According to DFT (PBEsol), RuO2 (space group P42/mnm, tetragonal) (at 6 GPa) has an electron-phonon resistivity at 300 K of 37.4 μΩ-cm. As measured, RuO2 (rutile, P42/mnm) at ambient pressure has a resistivity of 35 μΩ cm (single crystal, 295 K).

At the DFT (PBEsol) level, LiPd2Sn (space group Fm-3m, cubic) (on the lattice of ScPd2Sn) shows a mean NN distance of 2.812 Å and an average Li-site bond length (8 nearest neighbors) of 2.812 Å.